Simulation summary

| compound | space group | system | measured | functional | remark | result |
|---|---|---|---|---|---|---|
| Mg2Sr4Sb3As | Cm | - | - | DFT-LDA | doubtful: it includes the strain energy of another functional's geometry | energy of mixing from Sr2MgSb2 and Sr2MgAs2 in the Cmc21 structure 3.615 meV/atom |
| Bi2ZrCu2 | P-3m1 | - | - | SOGGA11 | doubtful: it relaxed to a cell whose proportions differ from the given one's by over 8% | bulk modulus 68 GPa |
| ScGe2NbO6 | Amm2 | - | - | DFT (PBEsol) | - | energy of formation -2.31 eV per atom |
| ZnPdY2O6 | R-3 | - | - | MN12-SX | - | theoretical band gap 3.95 eV |
| AlGa7S8 | P3m1 | ε_[11-20] = -1%, uniaxial | - | r2SCAN+D3(BJ) | - | mean transverse strain 0.213 % |
| Cu2BaO2 | I41/amd | under 9 GPa pressure | Cu2BaO2 (I41/amd) at ambient pressure: a = 5.722, c = 10.064 Å (diffraction) | r2SCAN meta-GGA | - | lattice constant a 5.468 Å; lattice constant c 9.984 Å; density 6.596 g/cm³; mean distance to the nearest neighbour 1.962 Å; shortest distance from O to its first shell of neighbours 1.815 Å; longest distance from O to its first shell of neighbours 1.815 Å |
| wurtzite magnesium selenide | - | (10-10)-plane biaxial strain: -1.2% | - | DFT (PBEsol) | - | energy relative to the unstrained cell 1.487 meV/atom; mean in-plane stress, positive in tension -0.737 GPa |
| AgLi4Br5 | R3m | - | - | DFT (PBEsol) | - | elastic Debye temperature 142.3 K |
| Ga2CuV | P4/mmm | - | - | r2SCAN meta-GGA | - | resistivity from phonons at 300 K (in the basal plane) 9.079 μΩ cm; resistivity from phonons at 300 K (along c) 8.382 μΩ cm; electron-phonon coupling constant λ 0.112; electrons' mean free path at 300 K 20.71 nm |
| Rb4HgP2 | R-3m | - | - | r2SCAN meta-GGA | - | volume 40.2 Å³ per atom |
| AgHS | Aem2 | ε_biax = +1.5% in the (100) plane, all other strains zero | - | evGW0@PBEsol | - | theoretical smallest direct gap 3.918 eV |
| TlGaOs | I4mm | - | - | vdW-DF-cx | doubtful: it includes the strain energy of another functional's geometry | energy of formation 0.50 eV per atom |
| CuPdZr2 | P4/mmm | - | - | MACE-MPA-0 (machine-learned potential) | - | lowest optical phonon at the zone centre (negative if imaginary) 68.45 cm⁻¹ |
| Na3As | Pm-3m | - | Na3As (P63/mmc): formation enthalpy = -217.7 kJ/mol | WC | - | energy of formation -0.26 eV per atom |
| AlNiCoTi | F-43m | - | - | r2SCAN+rVV10 | doubtful: it includes the strain energy of another functional's geometry | energy of formation -0.64 eV per atom |
| InPd3Mg4 | P4/mmm | - | - | PET-OMAD-S (machine-learned potential) | doubtful: it relaxed to a cell whose proportions differ from the given one's by over 8% | elastic constant C44 57.15 GPa; Poisson's ratio (Hill average) 0.342; longitudinal speed of sound in a polycrystal 4.293 km/s; transverse speed of sound in a polycrystal 2.105 km/s; elastic Debye temperature 274.2 K |
| Y3C | Immm | - | - | HSE06 hybrid DFT | - | energy of formation -0.26 eV per atom |
| Al7Co | Fm-3m | - | - | DFT (PBEsol) | - | density 3.492 g/cm³; mean distance to the nearest neighbour 2.752 Å; lattice constant a 7.783 Å; mean distance from the Al site to its 12 nearest neighbours 2.752 Å |
| Ta4InC2P | P-6m2 | - | - | HSE06 hybrid DFT | without LO-TO splitting | top optical phonon 670 cm⁻¹ |
| WTa2CO2 | Amm2 | - | - | OFR2 | - | density of states within about 0.2 eV of the Fermi level 0.519 states/eV per atom |
| Al2Ga3YN6 | P-4m2 | constrained to the ScGa3Al2N6 lattice | - | B3LYP | - | theoretical smallest direct gap 3.527 eV |
| Ru6AlNb2Ti3 | C2/m | - | - | HISS | - | theoretical band gap 0.00 eV |
| AgGa2AsS2 | I-4m2 | at 1 GPa | - | r2SCAN meta-GGA | without LO-TO splitting | top optical phonon 349 cm⁻¹ |
| HfCa6Se2S6 | Fm-3m | - | - | HSE06 hybrid DFT | - | volume 25.1 Å³ per atom |
| Zn2HgCdS4 | P3m1 | - | - | DFT-LDA | - | mean electron mass 0.08 electron masses |
| PbIrNb | F-43m | - | - | HSE12s | - | theoretical smallest direct gap 1.954 eV |
| ScBiSb2Se2Te4 | Pm | +0.5% biaxial strain in the (010) plane | - | rev-vdW-DF2 | - | theoretical smallest direct gap 0.747 eV |
| tetragonal yttrium oxyfluoride | P4/nmm | - | YOF (R-3m): formation enthalpy = -1235 kJ/mol (powder, 298 K, oxide melt drop solution calorimetry) | r2SCAN meta-GGA | - | energy of formation -4.21 eV per atom |
| Al3Cu2 | P-3m1 | ε_[11-20] = +2%, uniaxial | - | vdW-DF-cx | without LO-TO splitting | top optical phonon 360 cm⁻¹ |
| In2Na2TeSe3 | C2 | - | - | DFT-LDA | - | theoretical smallest direct gap 1.188 eV |
| CdSrO2 | R-3m | - | - | r2SCAN meta-GGA | - | mean electron mass 0.29 electron masses |
| InAu3 | Pmm2 | - | - | r2SCAN+rVV10+SOC | - | energy of formation -0.11 eV per atom |